Calculated properties

At the PBEsol level, Mg2GeO4 (magnesium orthogermanate) (space group Imma) (remark: without LO-TO splitting) shows a top optical phonon of 773 cm-1. Measurements on Mg2GeO4 (Fd-3m) find a highest zone-centre phonon of 777 cm⁻¹ (powder, Raman). At the r2SCAN level, SrTa2O6 (strontium metatantalate) (space group P4/mmm) (remark: without LO-TO splitting) shows a top optical phonon of 911 cm-1. According to r2SCAN, Sr2Ta2O7 (strontium pyrotantalate) (space group Cmcm) (remark: without LO-TO splitting) has a top optical phonon of 878 cm-1. At the LDA level, Mg2YAu2 (space group I4/mmm) (remark: without LO-TO splitting) shows a top optical phonon of 360 cm-1. According to Stillinger-Weber (force field), ordered Hg0.4Zn0.6S0.6Se0.4 (space group R3m) (remark: without LO-TO splitting) has a top optical phonon of 449 cm-1. According to PBEsol, ordered AlAs0.5P0.25Sb0.25 (space group I-4) (with the lattice vectors of Ga4As2PSb) (remark: without LO-TO splitting) has a top optical phonon of 398 cm-1. According to PBEsol, CsCl-type cobalt monoaluminide (strained +1.2% in shear between [110] and [001]) (remark: without LO-TO splitting) has a top optical phonon of 349 cm-1. According to PBEsol, 2H-carborundum (space group P6_3mc) (biaxially strained by +2.4% in the (11-20) plane) (remark: without LO-TO splitting) has a top optical phonon of 779 cm-1. Experiment gives unstrained SiC (3C (zinc blende), F-43m) a highest zone-centre phonon of 797.5 cm⁻¹ (292 K, FTIR reflectance).